Calculations on SnPb6AlZr10 (P-31m, No. 162) with SevenNet-l3i5 (machine-learned potential) yield a volume of 23.0 Å3/atom.

Calculations on ZnSr2S3 (Pnma, No. 62) (+1.2% biaxial strain in the (001) plane) with PBE yield a calculated lowest direct band-gap energy E_dir of 2.371 eV.

With PBE, we obtain for In2CuNi3 (P-6m2, No. 187) (at 12 GPa) a volume of 13.5 Å3/atom.

Calculations on FeCo (Pm-3m, No. 221) with PBE yield a bulk modulus of 192 GPa. When it is measured, the bulk modulus is 188 GPa (300 K).

With LDA, we obtain for Co2Mg (P63/mmc, No. 194) (spins alternating (11-20) planes) a calculated density of 6.668 g cm⁻³ and an average nearest-neighbor distance of 2.425 Å.

Calculations on SnHfSrBaO6 (P42/mmc, No. 131) with PBE (remark: doubtful) yield a hole effective mass (harmonic mean over directions) of 1.151 mₑ.

With LAK, we obtain for ScInN2 (P3m1, No. 156) a calculated electronic band gap of 1.95 eV.

Calculations on NbLuO4 (P-4m2, No. 115) (at 12 GPa) with PW91 yield a calculated electronic band gap of 1.11 eV.

Calculations on TaWVP3 (Cm) with PBEsol+SOC yield an electronic density of states near the Fermi level (within about 0.2 eV) of 0.423 states/eV per atom.

Calculations on PdCo2B (Pnma) with PBEsol yield an electronic density of states near the Fermi level (within about 0.4 eV) of 0.981 states/eV per atom, a spin polarization near EF of -57.24 % and a maximum local spin moment of 1.198 Bohr magnetons.

With r²SCAN, we obtain for rock salt TiN a bulk modulus of 296 GPa. As measured, it has a bulk modulus of 282 GPa (powder, radial X-ray diffraction in a diamond-anvil cell at 54.7 degrees).

With r²SCAN, we obtain for Sn4Pb9Si3 (P3m1) a calculated density of 7.076 g cm⁻³, an average nearest-neighbor distance of 2.810 Å, a lattice parameter a of 4.606 Å, a c lattice constant of 30.96 Å and a ⟨dNN⟩ (Pb site, 4-fold coordination) of 2.879 Å.

Calculations on α-quartz GeO2 (P3221, No. 154) with PBEsol yield an enthalpy of formation of -1.63 eV/atom. Experimentally, GeO2 (P3221) has a formation enthalpy of -550 kJ/mol (298 K, thermochemical tables).

Calculations on AlScN2 (R-3m, No. 166) with rev-vdW-DF2 yield an electron band mass of 0.37 mₑ.

With PET-MAD-S 1.6 (machine-learned potential), we obtain for Al4P3As (Amm2, No. 38) (-1% biaxial strain in the (001) plane) a strain-induced change in total energy of 1.613 meV atom⁻¹ and an average in-plane stress (σxx + σyy)/2 (tensile > 0) of -1.238 GPa.

Calculations on Al2Sc2GaYN6 (C2, No. 5) (at 2 GPa) with PBE yield a lattice parameter a of 5.379 Å, a b lattice parameter of 9.490 Å, a c lattice constant of 5.371 Å, a calculated density of 4.951 g cm⁻³, an average nearest-neighbor distance of 2.098 Å and a shortest Y nearest-neighbour distance of 2.286 Å.

With SevenNet-0 (machine-learned potential), we obtain for Gd2MgGe2 (P4/mbm, No. 127) (+1% biaxial strain in the (100) plane) a volume of 23.4 Å3/atom. Experiment gives unstrained Gd2MgGe2 (P4/mbm) a volume of 22.77 Å³/atom (diffraction).

With r²SCAN, we obtain for InYSc2O6 (R3, No. 146) (+0.5% biaxial strain in the (0001) plane) a strain component in the direction normal to (0001) of -0.492 %.

With LDA, we obtain for SnPbSTe (P4/mmm, No. 123) (at 1.5 GPa) a volume of 27.7 Å3/atom.

Calculations on Nb2Si3C5 (R3m) with MACE-MPA-0 (machine-learned potential) yield a volume of 11.9 Å3/atom.

With rigid-ion Morse (force field), we obtain for ZrGeSi2O8 (R3m, No. 160) a lowest zone-center optical phonon frequency (negative if imaginary) of -154.0 cm⁻¹.

Calculations on GaIn3Te2Se2 (P3m1, No. 156) with r2SCAN+rVV10 yield a hole effective mass (harmonic mean over directions) of 0.154 mₑ.

With PBE, we obtain for Ni3VSi8 (Cmmm, No. 65) a volume of 13.9 Å3/atom.

With LDA (VWN), we obtain for Mo3Cu (R-3m, No. 166) a calculated electronic band gap of 0.00 eV.